As measured, LaFeO3 (orthorhombic perovskite, Pnma) has an ordered moment of 4.6 μB (for Fe). r²SCAN predicts that rhombohedral lanthanum ferrite (R-3c, no. 167) has a density of electronic states g(E) within roughly 0.4 eV on either side of the Fermi level of 0.209 states/eV per atom, a spin polarization ratio near the Fermi energy of -29.83 % and a maximum site-projected spin moment of 4.098 μB.
r²SCAN gives the (100) facet of tetragonal Al1 In8 (I4/mmm, no. 139) (slab thickness = 10.1 Å) (remark: doubtful) a density of electronic states g(E) within roughly 0.2 eV on either side of the Fermi level of 0.433 states/eV per atom.
PET-MAD-S 1.6 (machine-learned potential) gives a S-on-I substitution in tetragonal copper(I) tetraiodomercurate(II) (P-42m, no. 111) (site fraction 1/16) a substitution energy of 0.5 eV.
HSEsol gives a (311) film of Li2O (about 14 Å thick, with Ag for the outermost Li) an IP of 5.2 eV.
PBEsol predicts that rhombohedral Au1 Ni3 Sb8 (R-3, no. 148) has a density of electronic states g(E) within roughly 0.4 eV on either side of the Fermi level of 0.373 states/eV per atom, a shear modulus (VRH average) of 44.96 GPa, a Young's modulus E in the Hill approximation of 117.2 GPa, an elastic tensor component C11 of 157.2 GPa, an elastic tensor component C12 of 65.48 GPa and an elastic tensor component C13 of 75.85 GPa.
r²SCAN predicts that the (110) facet of tetragonal As4 Sc5 Se1 (I4/m, no. 87) (slab thickness = 6.0 Å) has a density of electronic states g(E) within roughly 0.2 eV on either side of the Fermi level of 0.391 states/eV per atom.
r2SCAN+D3(BJ) predicts that Sn substituting for In (site 4 of 5) in In5GaP2Sb4 (Pmm2) (1 in 10) (remark: doubtful: it includes the strain energy of another functional's geometry) has a substitution energy of 0.9 eV.
PBEsol+DMFT gives hexagonal C3 Mo1 Si2 (P63mc, no. 186) a maximum dynamically screened moment of a d shell in the paramagnetic state of 0.135 μB and an instantaneous d-shell moment (maximum over sites) of 1.745 μB.